Calculated properties

PdNi2Cr (space group P4/mmm, #123); r2SCAN+rVV10; magnetic moment per atom: 0.6 μ_B/atom
MnIrMg4 (space group I422, #97); PBEsol; magnetic moment per atom: 0.7 μ_B/atom
MnPbF6 (space group R-3, #148); r2SCAN; magnetic moment per atom: 0.4 μ_B/atom
NiMo (space group P4/mmm, #123), with the lattice vectors of MoIr; r2SCAN+rVV10 (remark: doubtful); magnetic moment per atom: 0.5 μ_B/atom
PbCoFeMo (space group F-43m, #216), with the lattice vectors of CrFeCoPb; r2SCAN-L; magnetic moment per atom: 0.7 μ_B/atom
MoVS2Se2 (space group P3m1); PBEsol+SOC; magnetic moment per atom: 0.1 μ_B/atom
In2CoSc3 (space group P4/mmm, #123), +2.4% (110) biaxial strain; WC; magnetic moment per atom: 0.0 μ_B/atom
IrPdO4 (space group Cmmm), +1.5% biaxial strain in the (001) plane; LDA+SOC; magnetic moment per atom: 0.0 μ_B/atom
Y6CoO12 (space group R-3), on the lattice of Sc6CoO12; optB88-vdW; magnetic moment per atom: 0.2 μ_B/atom
V3Nb2HfN6 (space group P312, #149); r2SCAN (remark: doubtful); magnetic moment per atom: 0.1 μ_B/atom
Mn2EuSb2 (space group P-3m1, #164); r2SCAN (remark: not the ground state); magnetic moment per atom: 3.3 μ_B/atom
Zn2AuErY2 (space group P-3m1, #164); PBEsol; magnetic moment per atom: 0.4 μ_B/atom
Ag2CuNi9 (space group C2/m, #12); HSEsol (remark: doubtful: the cell isn't fully relaxed); magnetic moment per atom: 0.7 μ_B/atom
perovskite FeSrO3, +3% (110) biaxial strain; HSE06; magnetic moment per atom: 0.8 μ_B/atom; vs observed: unstrained FeSrO3 (Pm-3m): saturation moment per atom = 0.7 μB (in a saturating field, 4 K, pulsed-field magnetization along [111])
Al3Fe4Si (space group P4/mmm, #123); LDA; magnetic moment per atom: 0.2 μ_B/atom
Fe3Ta2Sc (space group P4/mmm, #123); LDA; magnetic moment per atom: 0.2 μ_B/atom